Calculated properties

At the LDA level, the (110) face-centered cubic Co surface (7.5 Å film) shows a specific surface energy of 3.15 J/m². Experimentally, Co (Fm-3m) has a mean surface energy of 2.282 J/m² (high temperature, near melting point).
According to PBE+D3(BJ), a nanosheet of FeCoO4 (#10) (2 layers) has a magnetic moment of 0.50 μB/atom.
At the PBEsol level, the (11-20) GaAlPSb surface (#160) (4.1 Å film) shows an E_vac − E_CBM of 3.79 eV.
At the SCAN level, the (11-20) surface of Al2GaAs3 (P3m1) (4.0 Å film) shows an ionization potential of 5.72 eV.
According to PBE, Li2Au3Sn (#12) has a formation energy per atom of -0.42 eV/atom.
At the SCAN level, the (110) GeSiO4 surface (#20) (15.0 Å film) shows a calculated direct gap E_g,dir of 4.989 eV.
According to PBEsol, Ga_Cd (next to 4 S) in Cd2Zn2S3Se (#8) (1 in 8) has a calculated largest spacing between adjacent energy levels near the Fermi level of 0.986 eV and a calculated energy of the lowest unoccupied state relative to the highest occupied state of 0.000 eV.
At the PBE+D4 level, the (11-20) EuGe2-type CaSi2 surface (15.5 Å film) shows an electron work function of 4.14 eV.
According to r²SCAN, SrCu4As2 (#166) has a unit cell dimension a of 4.162 Å and a unit-cell parameter c of 23.61 Å. As measured, it has a = 4.203, c = 23.452 Å (diffraction).
According to PBE, the (010) Sc5InN6 surface (#12) (9.7 Å film) has an E_vac − E_CBM of 2.90 eV.
According to PBE, the (110) rocksalt ZrN surface (6.5 Å film) has an average DOS within approximately ±0.2 eV of the Fermi level of 0.467 states/eV per atom.
At the PBEsol level, the (100) LaAlTe3 surface (#119) (8.8 Å film) shows a mean nearest-neighbor separation of 2.740 Å, a height difference between the highest and lowest nuclei in the film of 10.68 Å and a min. internuclear distance of 2.572 Å.
According to LDA, Mn3S2Se (Immm) has an average volume per atom of 14.7 Å3/atom.
At the PBE level, RuGe (Pm-3m) shows a unit cell dimension a of 3.035 Å, a crystallographic density D_x of 10.31 g/cc, a mean nearest-neighbor separation of 2.629 Å and a min. internuclear distance of 2.629 Å.
At the PBE+D3(BJ) level, Zn3CdSe4 (#121) shows an average volume per atom of 22.2 Å3/atom.
According to MS2, the (001) CaI2 surface (#58) (13.7 Å film) (remark: doubtful: it includes the strain energy of another functional's geometry) has a specific surface energy of 0.27 J/m².